Calculated properties

## CsLiCrO4 [F-43m], +3% biaxial strain in the (111) plane
r2SCAN+rVV10 results
average volume per atom: 19.5 Å^3/atom

## Sn4C9Si3 [P3m1]
PET-MAD-S 1.6 (machine-learned potential) results
average volume per atom: 12.8 Å^3/atom

## Tl₂PrLi [R3̄m], biaxially strained by -1.2% in the (101̄0) plane
PBE results
average volume per atom: 26.0 Å^3/atom

## BaSrZr2O6 [P4/mmm]
MACE-MPA-0+D3(BJ) (machine-learned potential) results
average volume per atom: 14.9 Å^3/atom

## B2 VRu [Pm-3m]
PBEsol results
average volume per atom: 13.1 Å^3/atom
experiment: volume 13.37 Å³/atom (diffraction)

## Ga₄Cr [C2/m], biaxially strained by -1% in the (001) plane
PET-OMat-S (machine-learned potential) results
remark: doubtful: it relaxed to a cell whose proportions differ from the given one's by over 8%
average volume per atom: 15.1 Å^3/atom

## AuKH₂O₂ [Pm]
PBEsol results
average volume per atom: 12.8 Å^3/atom

## ordered Sn₀.₅Si₀.₅O₂ [P2]
PBEsol results
average volume per atom: 14.8 Å^3/atom

## ordered In₀.₅Ga₀.₅Se [P6₃mc], biaxially strained by -1% in the (0001) plane
rev-vdW-DF2 results
average volume per atom: 27.0 Å^3/atom

## hexagonal boron nitride
rev-vdW-DF2 results
average volume per atom: 9.0 Å^3/atom
experiment: volume 9.04 Å³/atom (diffraction)

## MgCe [Pm3̄m], uniaxial strain ε = +2.4% along [001]
PBE results
average volume per atom: 29.8 Å^3/atom
experiment: unstrained MgCe (Pm-3m): volume 29.61 Å³/atom (diffraction)

## SiGe [Imm2], -0.8% uniaxial strain along [100]
GFN1-xTB (tight binding) results
average volume per atom: 23.1 Å^3/atom